MACE-MPA-0 (machine-learned potential) gives ScTiPd4Al2 in P4/mmm an elastic stiffness coefficient c44 of 58.89 GPa, a Hill-averaged Poisson ratio of 0.418, a speed of sound (longitudinal, polycrystalline) of 4.617 km s⁻¹, a polycrystalline transverse sound velocity of 1.736 km s⁻¹ and a θ_D from elastic constants of 233.5 K. rVV10 predicts that Bi4Se4ICl3 in Cm, monoclinic has a ΔE_f of -0.7 eV/atom. HSE gives Hf5In in P4/mmm (on the lattice of Nb5In) a density of states within about 0.2 eV of the Fermi energy of 0.977 states/eV per atom. r²SCAN gives CsCl-type RhGa a density of states within about 0.2 eV of the Fermi energy of 0.391 states/eV per atom, an average electron speed at the Fermi level of 4.945 10⁵ m/s, a ħω_p (directional average) of 5.271 eV and a bulk resistivity × MFP, directional mean of 14.38 10⁻¹⁶ Ω m². r²SCAN gives ScTiCo4 in F-43m a density of states within about 0.2 eV of the Fermi energy of 1.046 states/eV per atom. LDA gives Ca3GeO in Imma, orthorhombic (biaxially strained by +0.75% in the (001) plane) a calculated bandgap of 0.0 eV. In experiments on Ca3GeO (Imma), the optical gap is 0.8 eV (from a Tauc plot for a direct gap, at room temperature, by diffuse reflectance, on a pressed powder). r²SCAN gives Cs2SrS2O8 in R-3m, rhombohedral an electron effective mass of 0.48 mₑ. r²SCAN gives Mg2PbSe3 in C2/m, monoclinic a calculated bandgap of 1.5 eV. GGA-PBEsol predicts that Zr2Zn2Ag2InAl in P-4m2, tetragonal has a lowest q = 0 optical phonon frequency ν_opt (minus sign if imaginary) of 33.48 cm^-1. rVV10 gives NiO2F2 in P-1, triclinic (remark: without LO-TO splitting) a top zone-centre optical mode of 1185 cm^-1. r²SCAN predicts that Mg2Zn5STe6 in R3m has a ΔE_f of -0.7 eV/atom. MS-PBEl predicts that GeTe3 in P4/mmm, tetragonal has a ΔE_f of 0.0 eV/atom.